DFT results

delta-Pd2Al3 (space group P-3m1), Nb substituting for Pd, 1 in 18
functional: DFT-PBEsol
substitution energy E_sub: 3.65 eV

BaV2P2 (space group I4/mmm), C substituting for P, 1 in 10
functional: PBEsol+DMFT
largest persistent d-electron local moment in the paramagnet: 0.461 μB
instantaneous d-shell moment (maximum over sites): 1.914 μB

PbAgI₃ (space group Cmc2₁)
functional: HSE06+D3(BJ)
theoretical minimum vertical band gap: 3.145 eV

Cr₃Ca₂O₈ (110) surface (space group C2/m), 5.1 Å thick film
functional: DFT-r2SCAN
vacuum work function: 5.07 eV

Al₄Ga₂As₅Sb (space group Cm)
functional: DFT (LDA)
theoretical widest band gap in the vicinity of the Fermi level: 0.676 eV
theoretical occupied-unoccupied gap: 0.676 eV

PdNiGe (space group P4/nmm), In substituting for Pd, 12.5% In
functional: AM05
N(E) within ~0.4 eV of EF: 0.400 states/eV per atom

VF3 (space group Pm-3m), neutral F interstitial, 32-atom cell, F-rich
functional: DFT-PBEsol
formation energy: -0.40 eV

Cu₇Ag₂ (110) surface (space group I4/mmm), 7.7 Å thick film
functional: MEAM (force field)
surface energy σ: 1.15 J/m2

B2 CoGa (space group Pm-3m), Re substituting for Co, 1 in 16
functional: PBEsol+DMFT
largest persistent d-electron local moment in the paramagnet: 0.205 μB
instantaneous d-shell moment (maximum over sites): 1.374 μB

Rb2CdSnCl6 (space group R-3)
functional: DFT-PBEsol
electron effective mass m*: 0.38 m₀

CdHg2ZnTe4 (space group P-4m2), neutral Te interstitial, 32-atom cell
functional: evGW0@r2SCAN
remark: doubtful: the step to a band edge, which was taken from another method's bands, may not hold here
theoretical widest band gap in the vicinity of the Fermi level: 0.716 eV
theoretical occupied-unoccupied gap: 0.716 eV

Ni₃Ru₅ (space group P3m1), substitutional Cu on the Ru site (site 2 of 5), 5% Cu substitution
functional: r2SCAN-L
remark: doubtful
total magnetization of the cell: 2.741 μB

Hf4GeSi (space group I422), (100) surface, 6.5 Å film
functional: DFT-PBEsol
vacuum work function: 3.09 eV

chalcopyrite copper gallium selenide
functional: DFT-PBEsol
bulk elastic modulus: 71 GPa
expt.: bulk modulus = 71 GPa (chalcopyrite)

Pb₂SrF₆ (100) surface (space group Immm), 8.3 Å thick film
functional: DFT-PBEsol
surface energy σ: 0.34 J/m2

Ti₃CN₂ (001) surface (space group P4/nmm), 12.7 Å thick film
functional: DFT-HSE06
vacuum work function: 3.88 eV

CdFr₂Se₂ (space group Ibam), substitutional Hg on the Cd site, 1 out of 6
functional: DFT-r2SCAN
substitution energy E_sub: 0.94 eV

CuAu₂Pd₅ (space group Pbam), neutral Pd-on-Cu antisite defect, 32-atom cell, chemical potentials of the pure elements
functional: DFT-PBEsol
formation energy: 0.21 eV

SrFe2OS2 (space group Pmmn)
functional: MGGAC
remark: not the ground state
N(E) within ~0.4 eV of EF: 0.280 states/eV per atom
electron spin polarization in an energy window around EF: -99.98 %
largest local magnetic moment (spin contribution): 3.555 μB
expt.: ordered moment = 3.3 μB (for Fe, 10 K, neutron powder diffraction)

HgCd₂SSe₂ (110) surface (space group Cmc2₁), 12.8 Å thick film
functional: DFT-HSE06
surface energy σ: 0.22 J/m2

AuBa₂P (11-20) surface (space group R3m), 6.8 Å thick film
functional: DFT-HSE06
mean distance to the closest neighbouring atom: 3.071 Å
separation of the film's two opposite outermost atomic planes: 4.582 Å
minimum atomic pair distance r_min: 2.923 Å

NbZr₂Hf₂N₅ (space group Imm2)
functional: v2-sregTM
N(E) within ~0.2 eV of EF: 0.364 states/eV per atom

Hf₃C₂O (100) surface (space group C2/m), 14.6 Å thick film
functional: v2-sregTM
vacuum work function: 3.12 eV

In₂Ag₃Au₈ (space group Cmmm), substitutional Al on the In site, 1 out of 4
functional: DFT-r2SCAN
N(E) within ~0.4 eV of EF: 0.311 states/eV per atom